How well do first-principles methods describe Rb2TbGaSi4O12 (C2/c)?

### Volume
| source | value | notes |
|---|---|---|
| DFT (r2SCAN) | 15.28 Å³/atom | calculated |
| lab | 15.33 Å³/atom | 293 K, diffraction |